Compound; Space group; Case; Method; Remark; Result; experiment
MnPd4Zn; No. 11; -; MACE-MPA-0 (machine-learned potential); not the ground state; volume 15.1 Å³ per atom; -
Pt2Si (diplatinum silicide); No. 62; -; PBEsol; -; volume 14.5 Å³ per atom; Pt2Si (I4/mmm): volume 15.49 Å³/atom (diffraction)
TiWTa4Al18; Cmmm; neutral Ta vacancy (site 2 of 2), 48-atom cell, from the pure elements; PBEsol; -; formation energy 1.67 eV; -
CoFe; No. 65; (100) surface plane, 4.2 Å film; WC; -; work function 3.28 eV; -
In2SeS; R3m; As substituting for S (site 1 of 2), 1 in 8; rVV10; -; substitution energy 1.65 eV; -
CsLiCl2; No. 129; -; PBE; -; theoretical band gap 5.06 eV; -
Nb3Ag; No. 10; neutral point defect v_Nb (site 1 of 2), 32-atom cell; r2SCAN; -; "mean outward shift of the defect site's first shell of neighbours -0.032 Å; largest shift of a host atom 0.127 Å"; -
HgBa2CuO4; P4/mmm; Ag substituting for Hg, 1 in 4; LDA; -; "lattice constant a 3.766 Å; lattice constant c 9.355 Å; mean distance from the doped site to its 2 nearest neighbours 1.992 Å; change in volume per atom -2.546 %"; -